DFT results

| Formula | Space group | Case | Functional | Remark | Result | lab value |
|---|---|---|---|---|---|---|
| Pd5Cu4 | I4/mmm | - | HSE12s | - | V/N 13.8 Å³/atom | - |
| Ba6TiO8 | Fm-3m | - | rigid-ion Morse (force field) | - | isotropic aggregate V_P 4.427 km/s; shear sound speed (polycrystalline) 2.525 km/s; Debye temperature from elastic constants 305.1 K | - |
| triclinic C2H6N10O2 | P-1 | at p = 4.5 GPa | DD-r²SCANH | - | computed smallest direct gap 5.859 eV | - |
| Nb4Pb4BiSb3 | I4mm | - | r2SCAN | - | formation energy from the elements 0.17 eV per atom | - |
| tetragonal Cs2NiH4 | I4/mmm | - | HSE06 | - | computed smallest direct gap 2.964 eV | - |
| cubic Yb2FeH6 | Fm-3m | - | optPBE-vdW | - | strong optical absorption onset E_onset at 10 μm⁻¹ 3.926 eV; R at 589 nm 17.54 %; n(589 nm) 2.439; imaginary part of the refractive index at 589 nm 0.064; n(193 nm) 1.940; imaginary part of the refractive index at 193 nm 1.198 | - |
| tetragonal Sr2Ca2Bi2Se | I4/mmm | - | OFR2 | - | strong optical absorption onset E_onset at 10 μm⁻¹ 1.495 eV; R at 589 nm 39.84 %; n(589 nm) 3.942; imaginary part of the refractive index at 589 nm 1.337; n(193 nm) 0.928; imaginary part of the refractive index at 193 nm 1.310 | - |
| rhombohedral BiGe6As | R3m | - | PET-OMat-S (machine-learned potential) | without LO-TO splitting | ω_max(Γ) 153 cm^-1 | - |
| hexagonal Lu3O8 | P-62m | - | TASK | - | DOS within ~0.4 eV of E_F 0.798 states/eV per atom | - |
| orthorhombic Ti2Ir7 | Fmmm | - | r2SCAN | - | V/N 15.2 Å³/atom | - |
| LiNbO3-type MgTiO3 | - | - | PBEsol+U | - | electron effective mass 1.81 m₀ | - |
| monoclinic C28H20N2O2S2 | P2_1/c | at p = 0.5 GPa | optB88-vdW | - | computed smallest direct gap 1.300 eV | - |
| orthorhombic Y3Cu4As4 | Immm | - | r²SCAN+rVV10 | - | computed electronic band gap 0.00 eV | - |
| triclinic C34H20F4O2 | P-1 | at p = 6 GPa | HSE06+D3(BJ) | - | V/N 7.9 Å³/atom | C34H20F4O2 (P-1) at ambient pressure: volume = 10.09 Å³/atom (93 K, diffraction) |
| tetragonal WSbBi | I4/mmm | under uniaxial strain of -0.8% in the [001] direction | r²SCAN+rVV10 | - | V/N 25.5 Å³/atom | - |
| monoclinic PSeCl | P2_1/m | - | HSE06+D3(BJ) | - | computed electronic band gap 1.01 eV | - |